First-principles data

compound; space group; system; method; remark; volume [Å³/atom]; experiment
fcc wolfram; -; -; rev-vdW-DF2; -; 16.1; W (Im-3m): volume 15.85 Å³/atom (diffraction)
trigonal ScGe2SbSe5; P3m1; -; LDA; -; 23.3; -
hexagonal LaPd5; P6/mmm; -; LAK; -; 20.0; volume 17.97 Å³/atom (diffraction)
GeSi3O8; Cmmm; +1.6% biaxial strain in the (001) plane; r2SCAN+rVV10; -; 8.3; -
rhombohedral SnCdSeTe; R3m; -; rVV10; -; 28.8; -
rhombohedral ordered Cd0.5Zn0.5O; R3m; 6 GPa; PBEsol; -; 13.3; -
orthorhombic CoRuGeSi; Pmn21; -; PBEsol; -; 13.1; -
tetragonal Cd6S3Se2Te; P4/mmm; 6 GPa; PBE; -; 21.4; -
trigonal ordered InTe0.25Se0.5S0.25; P3m1; P3m1 ordered phase, 25% dissimilar pairs; PET-OMat-S+D3(BJ) (machine-learned potential); -; 30.1; -
β-AgMgSb; P4/nmm; -; PBE; -; 22.8; AgMgSb (I-4c2): volume 22.27 Å³/atom (diffraction)
orthorhombic Mo3ReS8; Pmm2; biaxially strained by +1.6% in the (010) plane; GFN1-xTB (tight binding); doubtful: it relaxed to a cell whose proportions differ from the given one's by over 8%; 18.2; -
Sc2InGaO6; R3; -; PBEsol; -; 11.3; -
rhombohedral magnesium metastannate (MgSnO3); R32; +2.4% uniaxial deformation along [11-20]; rigid-ion Morse (force field); -; 11.5; -
hexagonal CoCu; P-6m2; -; SevenNet-l3i5 (machine-learned potential); -; 11.4; -
Mn3Fe3SnGe; P-6m2; at 5 GPa; PBEsol; -; 12.0; -
cubic barium calcium tungsten oxide (Ba2CaWO6); Fm-3m; biaxially strained by -1.6% in the (001) plane; PBEsol; -; 14.4; unstrained Ba2CaWO6 (I4/m): volume 14.81 Å³/atom (diffraction)
tetragonal calcium titanium trioxide (CaTiO3); P4mm; -; PBE; -; 12.7; CaTiO3 (Pnma): volume 11.17 Å³/atom (298 K, diffraction)
tetragonal GdCuInO4; I4mm; 2 GPa; MACE-MPA-0 (machine-learned potential); -; 12.3; -
orthorhombic copper germanium selenide; -; biaxially strained by -1.5% in the (001) plane; PBE; -; 22.2; unstrained Cu2GeSe3 (Cc): volume 21.48 Å³/atom (293 K, diffraction)
monoclinic In2Ga3AlAs6; Cm; biaxially strained by +1% in the (001) plane; MACE-MPA-0 (machine-learned potential); -; 26.0; -
monoclinic ordered Zr0.5Hf0.5GeSi; C2; -; PET-MAD-S 1.6 (machine-learned potential); -; 17.2; -
Cd2Hg2S3Se; P3m1; -; PBEsol; -; 26.0; -
monoclinic PtPdNi2Ge4; Pm; biaxially strained by +1.2% in the (001) plane; MACE-MPA-0 (machine-learned potential); -; 15.3; -
hexagonal Mn2AlP3; P-6m2; 9 GPa; PET-OMat-S (machine-learned potential); -; 13.0; -